crystal  symmetry  system  theory  remark  result  measured
trigonal Al35N36H3  P3m1  -  r²SCAN  -  crystal density 3.20 g cm⁻³; E_hull (compound itself excluded from the hull) 12 meV per atom; cohesive energy (E_coh) 5.67 eV/atom  -
W2Cr3Ga  P-3m1  (01-11) surface  r²SCAN  -  electron work function 4.02 eV  -
tetragonal Fe4CoSb4  I4/m  double counting: fixed, kelvin: 600  r2SCAN+DMFT at 600 K with a fixed double counting  -  magnetic-ion share of the DMFT DOS at the gap edge where that share is smaller (0 if gapless or if a wide band sets the gap) 0.00 %  -
orthorhombic Ra2BaLaPd4  Pmm2  -  r²SCAN  -  equilibrium crystal shape (ECS) elongation 1.05; flatness of the crystal's equilibrium form 1.29; fractional area of the dominant set of symmetry-equivalent faces on the Wulff polyhedron 29 %; ⟨γ⟩_Wulff 0.52 J m⁻²; E_f of a 5 nm nanoparticle -0.421 eV/atom; particle sphericity from the Wulff construction 0.92  -
Li3Zn2Al7Sb4Te8  P1  -  r2SCAN+rVV10  -  crystal density 4.39 g cm⁻³; cohesive energy (E_coh) 3.30 eV/atom  -
orthorhombic ZrGa2  Cmmm  (311) face, slab: large  r²SCAN  -  r2SCAN-calculated hydrogen adsorption energy ΔE_H -0.49 eV; r2SCAN-calculated nitrogen adsorption energy ΔE_N -1.36 eV; hydrogen adsorption energy minus nitrogen adsorption energy with the r2SCAN meta-GGA functional 0.86 eV  -
SrIr2As2  P3221  -  r2SCAN+rVV10  -  ΔHf -0.70 eV/atom  -
tetragonal BaMg16Zn15Te32  P-42m  -  HSEsol  -  computed band gap 2.38 eV  -
cubic NiCu3  Pm-3m  -  r²SCAN  -  atomic volume 11.1 Å^3/atom  -
triclinic Zn7Sn(SH)8Cl8  P1  -  r²SCAN  -  magnetic moment per atom 0.00 μB per atom  -
orthorhombic CsLa2CuSe4  Cmcm  -  HSE06  -  atomic volume 30.6 Å^3/atom  volume 29.83 Å³/atom (diffraction)
cubic ZrNi4In  F-43m  -  r²SCAN  -  ΔHf -0.38 eV/atom  -
monoclinic V3(PO4)2 (vanadium(II) phosphate)  P2_1/c  -  HSE06, of the electrons alone, at long wavelengths  -  refractive index n 1.759; optical birefringence 0.078  -
monoclinic ScSbSe3  C2/c  -  r2SCAN+rVV10  -  shear modulus of elasticity 19 GPa; modulus of elasticity 47 GPa  -
Mg4Zn4P12ON24  P-43m  -  HSE06  -  computed min. direct gap 3.96 eV  -
trigonal KAg(CN)2  P-31c  -  r²SCAN  -  bulk elastic modulus 14 GPa  -
Hf4MnOs2Ir  P4/mmm  (112) surface, no spin  r²SCAN  -  specific surface energy 2.64 J m⁻²  -
orthorhombic Mg3ZnO4  Pmn2_1  -  HSE06  -  computed min. direct gap 4.51 eV; crystal density 3.55 g cm⁻³; E_hull (compound itself excluded from the hull) 65 meV per atom  -
monoclinic V2Mo3Te10  C2/m  -  vdW-DF-cx  -  magnetic moment per atom 0.00 μB per atom  -
CdIn2O2Br4  P21/c  -  r2SCAN+rVV10  -  atomic volume 24.6 Å^3/atom  -
rhombohedral Tl2Ba5F12  R-3m  -  r2SCAN+rVV10  -  atomic volume 20.6 Å^3/atom  -
triclinic LiScZr15O31  P1  (2-11) face  r²SCAN  may be polar  specific surface energy 1.47 J m⁻²  -
ScCo7Ga16  I4/mmm  -  r²SCAN  -  bulk elastic modulus 104 GPa  -
trigonal BAsO3  P-3  (10-11) face  r2SCAN+rVV10  perhaps lowered by a distortion  specific surface energy 0.13 J m⁻²  -